Simulation summary

formula  symmetry  case  method  volume per atom [Å³ per atom]  measured
cadmium(II) telluride  -  -  r²SCAN  35.3  volume 34.01 Å³/atom (diffraction)
cubic manganese hexafluorozirconate  Fm-3m  -  RPBE  18.5  -
MgAg2SiS4  I-4  -  PBEsol  21.0  -
V13Co3  P4/mmm  -  MACE-MPA-0 (machine-learned potential)  12.8  -
TaNb5Mo6Al4  C2  under biaxial strain of +1.2% in the (001) plane  r²SCAN  16.5  -
Li2GeWTe6  R3  -  PET-MAD-S 1.6 (machine-learned potential)  26.6  -
AuAg  Pm  -  PBEsol  16.8  -
CuNiAl  Pmmm  -  PBEsol  13.9  -
PtNi3SiGe3  Pm  under uniaxial strain of -1.6% in the [001] direction  SevenNet-0 (machine-learned potential)  14.0  -
lithium indium disulfide  P3m1  -  r²SCAN+D3(BJ)  22.4  LiInS2 (Pna21): volume 22.43 Å³/atom (diffraction)
CsCl-type rubidium bromide  Pm-3m  -  PBE  37.0  RbBr (Fm-3m): volume 40.65 Å³/atom (diffraction)
In3AlP4  Amm2  -2% uniaxial strain along [010]  PET-MAD-S 1.6 (machine-learned potential)  24.1  -